Computed values

CsFePO4·6H2O (space group Imm2)
functional: r2SCAN+U
magnetic polarization J: 0.18 T

Au2MnGe (gold manganese germanide) (space group Pmma)
functional: DFT-r2SCAN
magnetic moment per atom: 0.00 μ_B/atom

Ti3Ir2Cu (space group Cmmm)
functional: DFT-r2SCAN
L*: 75
CIELAB red-green coordinate a*: 5
b* (CIELAB color): 5
chroma (C*ab): 7

AlAs (aluminum arsenide) (space group P4_2/mnm)
functional: DFT-r2SCAN
average volume per atom: 24.0 Å³ per atom
experiment: AlAs (F-43m): volume 22.67 Å³/atom (diffraction)

Sr4Pd5P5 (strontium palladium phosphide) (space group Cmcm)
functional: DFT-r2SCAN
bulk modulus B: 91 GPa

C16H12N2O4S (space group P-1)
functional: r2SCAN+rVV10
mean Bader effective charge QB of C: 0.27 e
mean Bader effective charge QB of H: 0.16 e
mean Bader effective charge QB of O: -1.22 e
mean Bader effective charge QB of N: -0.90 e
mean Bader effective charge QB of S: 0.32 e

B2 Ge1 Mg1 O6 (space group C2/c)
functional: DFT-r2SCAN
electric field gradient (EFG) Vzz at magnesium nuclei: 0.98 ×10²¹ V/m²
asymmetry parameter of the electric field gradient at Mg: 0.06
abs(CQ) for Mg: 4.72 MHz
highest nuclear quadrupole resonance frequency of magnesium: 1.41 MHz
electric field gradient (EFG) Vzz at germanium nuclei: -14.9 ×10²¹ V/m²
asymmetry parameter of the electric field gradient at Ge: 0.13

Mo3FePtN (molybdenum iron platinum nitride) (space group P2_13)
functional: DFT-r2SCAN
Drude plasma frequency: 1.58 eV
√⟨v_F²⟩: 1.45 ×10⁵ m/s
electrical resistivity times electron MFP: 31.7 ×10⁻¹⁶ Ω m²
spin polarisation of the current: 13 %